Simulation summary

Formula	Symmetry	System	Functional	Result	measured
wurtzite indium phosphide	-	-	DFT (PBEsol)	lattice constant a 4.145 angstrom; c-axis length 6.803 angstrom; mass density 4.782 g cm⁻³; nearest-neighbor distance averaged over all atoms 2.541 angstrom; minimum first-shell coordination distance d_min of P 2.541 angstrom; distance from phosphorus to the furthest atom in its first coordination sphere 2.548 angstrom	InP (F-43m): density = 4.81 g/cm³; InP (P63mc): a = 4.142, c = 6.801 Å (nanostructure, X-ray diffraction)
AuAg2Cu2In7	P2	at 6 GPa	r2SCAN meta-GGA	lattice constant a 5.212 angstrom; lattice parameter b 9.402 angstrom; c-axis length 5.328 angstrom; mass density 9.709 g cm⁻³; nearest-neighbor distance averaged over all atoms 2.735 angstrom; minimum first-shell coordination distance d_min of Au 2.784 angstrom	-
δ-molybdenum mononitride	P6_3mc	-2% biaxial strain in the (0001) plane	DFT (PBEsol)	lattice constant a 5.568 angstrom; c-axis length 5.699 angstrom; mass density 9.548 g cm⁻³; nearest-neighbor distance averaged over all atoms 2.126 angstrom; minimum first-shell coordination distance d_min of N 2.111 angstrom; distance from nitrogen to the furthest atom in its first coordination sphere 2.186 angstrom	unstrained MoN (hexagonal): density = 9.2 g/cm³ (298 K); unstrained MoN (hexagonal, N superlattice, P63mc): a = 5.725, c = 5.608 Å
Ba3Ti2SnO9	Cmmm	+1.5% biaxial strain in the (010) plane	DFT (PBEsol)	lattice constant a 5.778 angstrom; lattice parameter b 16.93 angstrom; c-axis length 4.098 angstrom; mass density 6.382 g cm⁻³; nearest-neighbor distance averaged over all atoms 2.157 angstrom; minimum first-shell coordination distance d_min of Ba 2.742 angstrom	-